compound & symmetry & system & method & remark & result & experiment \\
\hline
K$_{2}$LaReN$_{4}$ & I$\bar{4}$ & (100) facet, 15.2 Å slab & r2SCAN+SOC & - & CBM depth below vacuum 1.39 eV & - \\
Sr$_{2}$CaPd$_{4}$Sb$_{3}$ & C222 & $\mathrm{Au_{Pd}}$ (site 2 of 3), 1 of 12 replaced & r²SCAN & - & N(E) within ~0.4 eV of E$_{F}$ 0.408 states/eV per atom & - \\
Sc$_{3}$Cu & Immm & (010) facet, 4.8 Å slab & r2SCAN+D3(BJ) & - & calculated electronic band gap 0.00 eV & - \\
Rb$_{2}$ReFCl$_{5}$ & I4mm & $\mathrm{S_{Cl}}$ (site 1 of 2), 1 of 20 replaced & r2SCAN+D3(BJ) & - & net spin magnetisation per cell 9 μ_B; largest on-site spin moment 1.601 μ_B & - \\
FeSO4F & C2/c & - & LDA+U & not the ground state & largest on-site spin moment 4.235 μ_B & ordered moment = 4.32 μB (for Fe, 2 K, neutron powder diffraction) \\
IrCoNi$_{2}$Al$_{4}$ & R$\bar{3}$m & neutral $\mathrm{Ni_{Ir}}$, 32-atom supercell, referenced to the pure elements & HSE & doubtful: it includes the strain energy of another functional's geometry & formation energy 1.03 eV & - \\
ScZrN & P3m1 & $\mathrm{P_{N}}$, 1 of 9 replaced & rVV10 & doubtful: it includes the strain energy of another functional's geometry & energy of substitution 1.92 eV & - \\
GaAl$_{4}$P$_{4}$Sb & C2 & - & v2-sregTM & - & directionally averaged hole effective mass (harmonic mean) 0.374 m_0 & - \\
Mg$_{2}$AlGa$_{3}$S$_{4}$Se$_{4}$ & P1 & - & HSE & - & E$_{f}$ -1.04 eV/atom & - \\
Mg$_{2}$MnSe$_{3}$ & Cm & - & BLYP & not the ground state & largest on-site spin moment 4.592 μ_B & - \\
Pd5HgSe & P4/mmm & - & MS-B86bl & - & N(E) within ~0.4 eV of E$_{F}$ 0.357 states/eV per atom & - \\
A15 Nb$_{3}$Au & - & vanadium on the niobium site, 16.7% V doping & GGA-PBEsol & - & N(E) within ~0.4 eV of E$_{F}$ 1.147 states/eV per atom; spin polarization around the Fermi energy 6.42 %; net spin magnetisation per cell 1.531 μ_B; largest on-site spin moment 0.873 μ_B & - \\
Ga7AlP3As5 & Cm & - & optB88-vdW & - & calculated largest gap near E$_{F}$ 0.858 eV; calculated gap between the highest occupied and lowest unoccupied levels 0.858 eV & - \\
delafossite CuInO$_{2}$ & - & $\mathrm{As_{O}}$, 1 of 14 replaced & r²SCAN & - & unit-cell edge length a 3.358 Å; unit-cell edge length c 17.80 Å; mean shortest interatomic distance from the doping site 2.094 Å; relative change in volume per atom 5.276 % & - \\
PdAu$_{3}$Al$_{4}$ & Cc & - & BEEF-vdW & doubtful: the cell and its end members may not have kept one structure & ΔH$_{mix}$ relative to AuAl (Pnma) and PdAl (Pnma) -21.48 meV per atom & - \\
SrGe & - & film with its surfaces parallel to the (001) planes, thickness ~10 Å, Ba replacing the outermost Sr atoms & SCAN+rVV10 & - & N(E) within ~0.2 eV of E$_{F}$ 0.535 states/eV per atom & - \\